Calculated properties

Task: estimate the HSE06 result for rocksalt PuSb.
Answer: electronic density of states near the Fermi level (within about 0.2 eV) 1.365 states/eV per atom, DOS spin polarization near E$_{F}$ 88.57 % and largest local magnetic moment (spin contribution) 4.998 Bohr magnetons
As measured, it has an ordered moment of 0.75 μB (single crystal, for Pu, neutron diffraction).

Q: What does r²SCAN give for AgInBi in R3m?
A: The electronic density of states near the Fermi level (within about 0.2 eV) is 0.363 states/eV per atom.

Q: What does r²SCAN give for Ag$_{2}$Fe$_{3}$Ge in R$\bar{3}$m (remark: not the ground state)?
A: The electronic density of states near the Fermi level (within about 0.2 eV) is 0.644 states/eV per atom, the DOS spin polarization near E$_{F}$ is -64.85 % and the largest local magnetic moment (spin contribution) is 2.667 Bohr magnetons.

Q: What does MS2 give for VCu$_{3}$ in Fm$\bar{3}$m?
A: The electronic density of states near the Fermi level (within about 0.2 eV) is 0.547 states/eV per atom and the Fermi-surface average of v$_{F}$ is 3.076 10⁵ m/s.

Task: estimate the MS-B86bl result for TiRh$_{7}$ in Fm$\bar{3}$m (-1% biaxial strain in the (110) plane) (remark: doubtful: the k-mesh, or the interpolation on it, may be too coarse).
Answer: electronic density of states near the Fermi level (within about 0.2 eV) 0.801 states/eV per atom

Q: What does HISS give for Pd$_{4}$Ni$_{3}$Sn$_{2}$ in C2/m?
A: The electronic density of states near the Fermi level (within about 0.2 eV) is 0.409 states/eV per atom.

Task: estimate the r²SCAN result for Mn$_{3}$FeNi$_{4}$ in P2/m.
Answer: electronic density of states near the Fermi level (within about 0.2 eV) 0.475 states/eV per atom, DOS spin polarization near E$_{F}$ -49.72 % and largest local magnetic moment (spin contribution) 3.682 Bohr magnetons

Q: What does BLYP give for Ca$_{2}$Ir$_{4}$ZnSn$_{3}$ in P$\bar{4}$m2?
A: The electronic density of states near the Fermi level (within about 0.2 eV) is 0.409 states/eV per atom.

Q: What does GAM give for Sc$_{2}$Au$_{2}$Zn$_{3}$ in C2/m (+1.2% biaxial strain in the (100) plane)?
A: The electronic density of states near the Fermi level (within about 0.2 eV) is 0.534 states/eV per atom.

Q: What does LDA give for Rh$_{3}$VAs$_{4}$ in Pm?
A: The electronic density of states near the Fermi level (within about 0.2 eV) is 0.710 states/eV per atom, the DOS spin polarization near E$_{F}$ is -12.90 % and the largest local magnetic moment (spin contribution) is 0.422 Bohr magnetons.

Q: What does TM give for NiCu$_{5}$ in P2/m?
A: The electronic density of states near the Fermi level (within about 0.2 eV) is 0.424 states/eV per atom.

Q: What does r2SCAN+D3(BJ) give for Nb$_{2}$CS$_{2}$ in R$\bar{3}$m (+0.8% uniaxial strain along [11-20])?
A: The electronic density of states near the Fermi level (within about 0.2 eV) is 0.312 states/eV per atom, the energy difference ΔE with respect to the unstrained lattice is 0.786 meV atom⁻¹ and the σ$_{uniaxial}$ (tensile > 0) is 2.037 GPa.

Q: What does v2-sregTM give for Nb$_{5}$Pb in Cmmm?
A: The electronic density of states near the Fermi level (within about 0.2 eV) is 0.843 states/eV per atom.

Task: estimate the PBEsol+SOC result for MgNi$_{5}$ in P$\bar{6}$2m.
Answer: electronic density of states near the Fermi level (within about 0.2 eV) 1.407 states/eV per atom, largest local magnetic moment (spin contribution) 0.426 Bohr magnetons and maximum absolute local orbital moment 0.038 Bohr magnetons

Task: estimate the optB88-vdW result for CoNi$_{3}$ in P4/nmm.
Answer: electronic density of states near the Fermi level (within about 0.2 eV) 1.377 states/eV per atom, DOS spin polarization near E$_{F}$ -76.24 % and largest local magnetic moment (spin contribution) 1.600 Bohr magnetons
Measurements on CoNi3 (Fm-3m) find an ordered moment of 1.9 μB (for Co, neutron diffraction).

Q: What does PBEsol+SOC give for Fe$_{2}$Mn in P$\bar{3}$m1?
A: The electronic density of states near the Fermi level (within about 0.2 eV) is 1.301 states/eV per atom, the largest local magnetic moment (spin contribution) is 1.963 Bohr magnetons and the maximum absolute local orbital moment is 0.044 Bohr magnetons.

Q: What does r²SCAN give for Ga in Pm$\bar{3}$n (remark: doubtful: differences from other cells or methods may come from unequal k-meshes, smearings or other settings)?
A: The electronic density of states near the Fermi level (within about 0.2 eV) is 0.364 states/eV per atom.

Task: estimate the r²SCAN result for SrCoCuGe$_{2}$ in I$\bar{4}$m2 (on the lattice of SrPdCuGe2).
Answer: electronic density of states near the Fermi level (within about 0.2 eV) 0.382 states/eV per atom, DOS spin polarization near E$_{F}$ -11.33 % and largest local magnetic moment (spin contribution) 1.709 Bohr magnetons

Q: What does WC give for WC2 in R-3m?
A: The electronic density of states near the Fermi level (within about 0.2 eV) is 0.276 states/eV per atom and the Fermi-surface average of v$_{F}$ is 9.143 10⁵ m/s.

Q: What does PBEsol give for La$_{2}$CuN$_{3}$ in Immm (-1.2% biaxial strain in the (100) plane)?
A: The electronic density of states near the Fermi level (within about 0.2 eV) is 0.621 states/eV per atom, the largest local magnetic moment (spin contribution) is 0.103 Bohr magnetons, the energy difference ΔE with respect to the unstrained lattice is 3.798 meV atom⁻¹ and the mean biaxial stress (tension positive) is -3.679 GPa.

Q: What does LDA give for Cr3Pd in Pm-3n?
A: The electronic density of states near the Fermi level (within about 0.2 eV) is 1.405 states/eV per atom.

Q: What does r²SCAN give for AgCu$_{2}$GaTe$_{4}$ in I$\bar{4}$2m?
A: The electronic density of states near the Fermi level (within about 0.2 eV) is 0.577 states/eV per atom.

Q: What does PBEsol give for Cu$_{3}$SbTe$_{4}$ in I$\bar{4}$2m (+2% biaxial strain in the (001) plane)?
A: The electronic density of states near the Fermi level (within about 0.2 eV) is 0.374 states/eV per atom, the energy difference ΔE with respect to the unstrained lattice is 3.941 meV atom⁻¹ and the mean biaxial stress (tension positive) is 1.170 GPa.

Q: What does r²SCAN give for Al$_{5}$N$_{2}$P$_{2}$Sb in I$\bar{4}$m2 (remark: doubtful)?
A: The electronic density of states near the Fermi level (within about 0.2 eV) is 0.148 states/eV per atom.